Simulation summary

Within LDA, CsLaTe2 (R-3m) is found to have a directionally averaged hole effective mass (harmonic mean) of 0.389 m_0, a modulus of rigidity (Hill average) of 16.92 GPa, a Young's modulus (Voigt–Reuss–Hill average) of 42.93 GPa, a C11 of 53.13 GPa and a C12 of 15.99 GPa.
Hf2N (P42/mnm) (+3.6% biaxial strain in the (001) plane) was studied in PBEsol, where its cell volume per atom equals 16 Å³/atom.
Sr2GaAl2Ge (Pmm2) (+0.75% biaxial strain parallel to (100)) was studied in PBEsol, where its distance from Al to its farthest first-shell neighbor equals 2.530 angstrom and its strain along the (100) plane normal equals -0.329 %.
CsSnClI2 (Pmmm) (under uniaxial strain of -0.5% in the [010] direction) was studied in PBE, where its directionally averaged hole effective mass (harmonic mean) equals 0.385 m_0.
WMoS4 (Pm) was studied in GFN1-xTB (tight binding), where its theoretical direct gap Eg,dir equals 1.759 eV. As measured, WMoS4 (alloy, P63/mmc) has a smallest direct gap of 1.85 eV (photoluminescence).
InGa2Al2Sb5 (Imm2) was studied in SCAN, where its electron effective mass m* equals 0.04 m_0.
Cd3SSeTe (P3m1) was studied in PBEsol, where its formation energy from the elements equals -0.5 eV per atom.
Within PBE+SOC, cubic perovskite CsSrF3 is found to have a theoretical direct gap Eg,dir of 6.584 eV.